DFT results

In experiments on ZnS (F-43m), the bulk modulus is 76.5 GPa (sphalerite), the shear modulus is 33 GPa (cubic, polycrystal, 293 K) and the Young's modulus is 74.5 GPa (zinc blende). According to DFT-HSE06, zinc blende ZnS has a bulk modulus K at the HSE06 level of 75 GPa, a HSE06 shear modulus G of 35 GPa and a Young's modulus E from the HSE06 hybrid functional of 90 GPa.
According to DFT-HSE06, BaCa6O17P4 (R-3m) has a bulk modulus K at the HSE06 level of 95 GPa, a HSE06 shear modulus G of 49 GPa and a Young's modulus E from the HSE06 hybrid functional of 125 GPa.
According to DFT-HSE06, hexagonal Y2O2S has a bulk modulus K at the HSE06 level of 126 GPa, a HSE06 shear modulus G of 71 GPa and a Young's modulus E from the HSE06 hybrid functional of 180 GPa.
Experiment gives LiNO3 (R-3c) a bulk modulus of 40 GPa. According to DFT-HSE06, LiNO3 (R-3c) has a bulk modulus K at the HSE06 level of 41 GPa, a HSE06 shear modulus G of 25 GPa and a Young's modulus E from the HSE06 hybrid functional of 63 GPa.
In the lab, BaZrO3 (Pm-3m) shows a shear modulus of 103 GPa and a Young's modulus of 240.5 GPa (polycrystal, 96% dense, 298 K). At the DFT-HSE06 level, cubic BaZrO3 (Pm-3m) shows a bulk modulus K at the HSE06 level of 165 GPa, a HSE06 shear modulus G of 102 GPa and a Young's modulus E from the HSE06 hybrid functional of 253 GPa.
At the DFT-HSE06 level, MgSn(BO3)2 (R-3) shows a bulk modulus K at the HSE06 level of 151 GPa, a HSE06 shear modulus G of 89 GPa and a Young's modulus E from the HSE06 hybrid functional of 223 GPa.
At the DFT-HSE06 level, GaAg2BSe4 (I-4) shows a bulk modulus K at the HSE06 level of 64 GPa, a HSE06 shear modulus G of 21 GPa and a Young's modulus E from the HSE06 hybrid functional of 57 GPa.